DFT results

- AgTlI$_{2}$(100) [I4/mcm, no. 140], 12.3-Å-thick slab: r2SCAN+SOC ionization potential (IP) 6.0 eV
- In$_{2}$GaAl$_{3}$Sb$_{6}$ [P2, no. 3]: DFT (PBEsol) calculated largest gap near E$_{F}$ 0.519 eV, calculated energy gap between occupied and unoccupied states 0.519 eV
- V$_{4}$Cr$_{5}$ [I4/mmm, no. 139]: DFT (PBEsol) lowest optical phonon frequency at Γ (imaginary shown as negative) 175.7 cm-1
- Mg$_{2}$CuNiGe$_{2}$(010) [Ibam, no. 72], 12.3-Å-thick slab: hybrid DFT (HSE06) calculated E$_{g}$ 0.0 eV
- BeZn$_{2}$STe$_{2}$ [P6$_{3}$mc, no. 186], point defect Cl$_{S}$, 1 in every 8 substituted: DFT (r2SCAN) (remark: doubtful: the moment doesn't fit the electron count, so bands are partly filled on this k-mesh) net magnetic moment of the simulation cell (spin only) 0.556 Bohr magnetons, largest atomic spin magnetic moment 0.031 Bohr magnetons
- Ge6Si5C [Pmm2]: GFN1-xTB (tight binding) D(E) averaged from about 0.4 eV below to about 0.4 eV above E$_{F}$ 0.086 states/eV per atom
- V$_{4}$Cr$_{3}$ [Cm, no. 8]: MS-PBEl D(E) averaged from about 0.2 eV below to about 0.2 eV above E$_{F}$ 1.000 states/eV per atom
- Ti$_{3}$Ga, (111)-oriented film, ~9 Å thick: hybrid DFT (HSE06) work function Φ 4.3 eV
- Au$_{4}$AgCu$_{2}$Sn$_{5}$ [P3m1, no. 156], point defect V$_{Au}$ (q = 0) (site 4 of 4), relative to the pure elements, supercell of 36 atoms: DFT (PBEsol) ΔE$_{f}$ 0.8 eV
- CsFe$_{2}$SbP [Cmcm, no. 63]: HISS D(E) averaged from about 0.4 eV below to about 0.4 eV above E$_{F}$ 0.265 states/eV per atom, spin polarisation in the vicinity of the Fermi level 94.26 %, largest atomic spin magnetic moment 2.727 Bohr magnetons
- PtTa$_{2}$S$_{4}$Se$_{2}$, point defect P$_{Se}$ in a sheet, 1 in every 10 substituted: GAM (remark: doubtful: it includes the strain energy of another functional's geometry) ΔE$_{sub}$ 0.9 eV
- V2W7 [P-3m1], Mo substituting for W (next to 1 V and 7 W), 1 in 28: hybrid DFT (HSE06) D(E) averaged from about 0.4 eV below to about 0.4 eV above E$_{F}$ 0.346 states/eV per atom
- Cs2KIrF6 [Fm-3m], (110) surface, 6.4 Å film: hybrid DFT (HSE06) electron affinity (EA) 1.4 eV
- Hf$_{5}$MoN$_{6}$ [P$\bar{6}$2m, no. 189]: hybrid DFT (HSE06) (remark: doubtful: it includes the strain energy of another functional's geometry) formation energy -1.5 eV atom⁻¹
- Ti$_{5}$NbC$_{2}$N$_{4}$ [P3m1, no. 156], point defect V$_{Ti}$ (q = 0) (site 3 of 5), relative to the pure elements, supercell of 48 atoms: DFT (PBEsol) ΔE$_{f}$ 3.6 eV
- AuZn$_{2}$Ga, (110)-oriented film, thickness of about 7 Å, with substitution of the outermost Au by Ni: DFT (r2SCAN) (remark: doubtful) D(E) averaged from about 0.2 eV below to about 0.2 eV above E$_{F}$ 0.442 states/eV per atom
- cesium dibromoiodide(10$\bar{1}$0) [R$\bar{3}$m, no. 166], 14.8-Å-thick slab: HSE12 electron affinity (EA) 3.5 eV
- Y5Si3 [P63/mcm], Mn substituting for Si, 1 in 12: DFT (r2SCAN) ΔE$_{sub}$ 2.7 eV
- Pd$_{6}$CuAl$_{2}$(100) [Fmmm, no. 69], 4.0-Å-thick slab: DFT (r2SCAN) mean nearest-neighbour distance 2.496 Å, z$_{max}$ − z$_{min}$ of the slab's atomic positions 2.186 Å, shortest nearest-neighbor distance 2.481 Å
- Zr$_{6}$In$_{2}$N(111) [Fm$\bar{3}$m, no. 225], 5.1-Å-thick slab: hybrid DFT (HSE06) work function Φ 4.2 eV
- BaAu2InSn [P4/nmm]: PET-MAD-S 1.6 (machine-learned potential) formation energy -0.6 eV atom⁻¹
- Cd$_{6}$SSe$_{2}$Te$_{3}$ [C222, no. 21], point defect I$_{Se}$, 1 in every 4 substituted: WC calculated largest gap near E$_{F}$ 0.418 eV, calculated energy gap between occupied and unoccupied states 0.000 eV
- Nb$_{4}$W$_{2}$C$_{5}$ [C2, no. 5]: DFT (r2SCAN) formation energy -0.5 eV atom⁻¹
- tellurium trioxide [P6$_{3}$22, no. 182]: revTPSS calculated largest gap near E$_{F}$ 0.533 eV, calculated energy gap between occupied and unoccupied states 0.533 eV [measured: TeO3 (VF3-type rhombohedral (phase I, beta-TeO3), R-3c): band gap 3.25 eV (powder)]